First-principles data

| Compound | Symmetry | System | Functional | Remark | Result | experiment |
|---|---|---|---|---|---|---|
| InScAlN3 | Cm | - | PET-OMat-S+D3(BJ) (machine-learned potential) | - | incompressibility 151 GPa | - |
| PtPd₅GeSi₂ | P1 | neutral Si monovacancy (V_Si) (next to 8 Pd and 1 Pt), 27-atom cell | r²SCAN+rVV10 | - | average DOS within approximately ±0.4 eV of the Fermi level 0.334 states/eV per atom | - |
| NaAgCl₂ | P4/mmm | (110) surface plane, 5.5 Å film | HSE06@PBE | - | ionization potential 6.48 eV | - |
| HfZrTi₂N₄ | C2/m | neutral Hf monovacancy (V_Hf), 32-atom cell, from the pure elements | PET-OMAD-S (machine-learned potential) | - | E_form 2.92 eV | - |
| MgGa₂O₄ | R3m | - | MACE-MPA-0 (machine-learned potential) | - | mean atomic volume 10.6 Å^3/atom | - |
| WMoB₂ | I4̄m2 | - | MACE-MPA-0 (machine-learned potential) | - | Hill shear modulus 208.2 GPa; modulus of elasticity (Hill average) 535.5 GPa; elastic stiffness constant C11 657.4 GPa; elastic stiffness constant C12 289.6 GPa; elastic stiffness constant C13 317.2 GPa; elastic stiffness constant C33 594.2 GPa | - |
| orthorhombic PtSi | Pnma | - | GGA-PBE | - | cell length a 5.656 Å; unit-cell parameter b 3.629 Å; unit-cell edge length c 5.994 Å; density ρ 12.05 g cm⁻³; average nearest-neighbour interatomic distance 2.438 Å; shortest interatomic distance d_min 2.438 Å | a = 5.93 Å (oP8, on the paper's own axes), density = 12.4 g/cm³ (MnP type) |
| AgAl₃ | P6̄m2 | (112̄0) surface plane, 10.1 Å film | GGA-PBEsol | - | work function Φ 4.18 eV | - |
| TaNbP4 | Cm | (010) surface, 6.5 Å film | revTPSS | doubtful: it includes the strain energy of another functional's geometry | surface energy γ 2.08 J/m2 | - |
| Pt | - | - | GGA-PBE | doubtful | average DOS within approximately ±0.4 eV of the Fermi level 1.507 states/eV per atom | - |
| CrMnTe₂ | P3̄m1 | - | GGA-PBEsol | - | calculated band gap 0.00 eV | - |
| Co₃AlFe₂ | P3̄m1 | - | MS2 | - | average DOS within approximately ±0.4 eV of the Fermi level 0.266 states/eV per atom; electron spin polarization in an energy window around EF 33.14 %; highest spin moment of any atom 2.862 Bohr magnetons | - |
| 4H-SnS₂ | - | two-dimensional structure, 1 layer | PBE+D3 | - | calculated band gap 1.53 eV | bulk SnS2 (4-layer polytype, P63mc): band gap = 2.22 eV (optical absorption) |
| ZnSiCS | R3m | - | PBE+D3(BJ) | - | electron effective mass m* 0.32 m₀ | - |
| TaS₂ | R3̄m | two-dimensional structure, 3 layers | PBE+D3(BJ) | - | work function Φ 5.09 eV | TaS2 (P63/mmc): work function = 5.6 eV |
| HfTiO₄ | Pc | (010) surface plane, 14.8 Å film | HSEsol | - | electron affinity (EA) 3.86 eV | - |
| AgAl | P6̄m2 | (112̄0) surface plane, 8.8 Å film | WC | - | calculated band gap 0.00 eV | - |
| GeSnC₂ | R3m | (112̄0) surface plane, 5.1 Å film | GGA-PBE | - | work function Φ 4.41 eV | - |
| CoFe | Cmmm | (010) surface plane, 4.0 Å film | GGA-PBEsol | - | average DOS within approximately ±0.2 eV of the Fermi level 0.822 states/eV per atom; electron spin polarization in an energy window around EF -61.68 %; highest spin moment of any atom 2.809 Bohr magnetons | - |
| Al₄Te₂SeS | P3m1 | neutral Al monovacancy (V_Al) (site 1 of 4), 32-atom cell, from the pure elements | PBE+D3(BJ) | - | E_form 1.41 eV | - |
| B4 MgO | - | (112̄0) surface plane, 9.9 Å film | GGA-PBEsol | - | ionization potential 5.70 eV | MgO (Fm-3m): ionisation energy = 6.7 eV (MIES) |
| Ga5AlPAs5 | Pm | Ge substituting for Ga (site 1 of 5), 1 in 10 | GGA-PBE | doubtful | ΔE_sub 1.16 eV | - |
| Al₂GaAs₃ | P1 | - | GFN1-xTB (tight binding) | - | mean atomic volume 22.4 Å^3/atom | - |
| wurtzite ZnSe | P63mc | neutral Zn-on-Se antisite, 36-atom cell, Se-rich | PET-OMat-S (machine-learned potential) | - | E_form 5.39 eV | - |
| half-Heusler TiFeSb | - | Nb dopant on a Ti site (Nb_Ti), 1 in 8 | WC | - | average DOS within approximately ±0.4 eV of the Fermi level 0.900 states/eV per atom; electron spin polarization in an energy window around EF -58.74 %; net spin magnetic moment per cell 6.778 Bohr magnetons; highest spin moment of any atom 1.165 Bohr magnetons | - |
| In₃TeSeS | Cm | - | PBE+D3(BJ) | - | mean atomic volume 30.7 Å^3/atom | - |
| tetragonal CsAuBr3 perovskite | I4/mmm | Cl substituting for Br (5-fold site), 1 in 18 | r²SCAN+rVV10 | - | calculated max. energy gap near EF 1.263 eV; calculated energy separation between the highest filled and lowest empty states 0.701 eV | undoped CsAuBr3 (I4/mmm): band gap = 1.6 eV (optical measurement) |
| Ga2Al4PAs5 | Cm | Sn substituting for As (site 1 of 5), 1 in 15 | PBE+D3(BJ) | - | calculated max. energy gap near EF 0.575 eV; calculated energy separation between the highest filled and lowest empty states 0.000 eV | - |
| FeB-type ZrSi | - | (001) surface plane, 7.9 Å film | GGA-PBEsol | - | surface energy γ 2.52 J/m2 | - |
| InCl | Cmcm | Te dopant on a Cl site (Te_Cl), 1 in 12 | GGA-PBEsol | - | calculated max. energy gap near EF 0.254 eV; calculated energy separation between the highest filled and lowest empty states 0.000 eV | - |
| Pd₂Pt₄Ge₃ | Amm2 | (010) surface plane, 5.8 Å film | AM05 | - | work function Φ 4.89 eV | - |
| HgFeAl₄S₈ | F4̄3m | neutral S monovacancy (V_S) (next to 3 Al and 1 Fe), 28-atom cell, from the pure elements | GGA-PBEsol | doubtful | E_form 3.60 eV | - |